Computed values

formula, space group, case, theory, remark, result, lab value
Ta3VO10, "P1, No. 1", -, HSE06, -, V/N 11.6 Å3/atom, -
antifluorite Na2S, -, -, GGA-PBEsol, -, V/N 23.0 Å3/atom, volume = 23.39 Å³/atom (diffraction)
Sc4In2C, "I4/mmm, No. 139", -, r²SCAN, -, V/N 21.5 Å3/atom, -
Al4AsSe3, "I4/mmm, No. 139", at the lattice parameters of Al4AsS3, GGA-PBEsol, -, lowest optical-branch frequency at the BZ center (negative for an imaginary mode) 79.79 1/cm, -
FrInO2, "I-42d, No. 122", uniaxial strain ε = -1% along [100], r²SCAN, -, lowest optical-branch frequency at the BZ center (negative for an imaginary mode) 57.05 1/cm; ε∞ (isotropic average) 3.717; orientationally averaged refractive index in the long-wavelength limit 1.928, -
Cu10SnGe, C2/m, -, LDA, doubtful: it includes the strain energy of another functional's geometry, energy relative to the composition-weighted average of Cu5Ge and Cu5Sn in their Cmmm forms 7.017 meV/atom, -
Sn2Bi2Te5, Cm, -, r²SCAN, -, E_form -0.22 eV atom⁻¹, -
chalcopyrite AgGaS2, "I-42d, No. 122", -, r²SCAN, -, V/N 21.5 Å3/atom, volume = 21.30 Å³/atom (diffraction)
Pb4Se2STe, Cmmm, -, GGA-PBEsol, -, lowest optical-branch frequency at the BZ center (negative for an imaginary mode) 31.20 1/cm, -
LaPd2Ga, "P63/mmc, No. 194", -, LDA, -, V/N 19.4 Å3/atom, -
Hf2SiAsTe2, P-4m2, -, HSE06+D3(BJ), -, theoretical bandgap energy 0.00 eV, -
MgCd2HgS4, I-42m, "+1% biaxial strain in the (001) plane, other dimensions held", r²SCAN, -, average distance from each atom to its closest neighbor 2.505 Å; distance from mercury to the closest atom in its first coordination shell 2.590 Å; distance from mercury to the furthest atom in its first coordination sphere 2.590 Å, -
LaCuAs, "P63/mmc, No. 194", -, PET-MAD-S 1.6 (machine-learned potential), -, bulk modulus B0 80 GPa, -
ordered NaIn0.5Ga0.5H2, "Amm2, No. 38", -, r²SCAN, doubtful: two programs disagree under PBEsol, ε∞ (isotropic average) 6.259; orientationally averaged refractive index in the long-wavelength limit 2.502, -
HfZrTi2Ta4Ge4, Amm2, at 4 GPa, r²SCAN, -, cell parameter a 5.372 Å; unit-cell parameter b 5.372 Å; c-axis length 14.44 Å; theoretical density 11.00 g cm⁻³; average distance from each atom to its closest neighbor 2.684 Å; distance from germanium to the closest atom in its first coordination shell 2.667 Å, -
ordered Hf0.25Zr0.75O2, "P1, No. 1", -, GGA-PBEsol, -, V/N 11.6 Å3/atom, -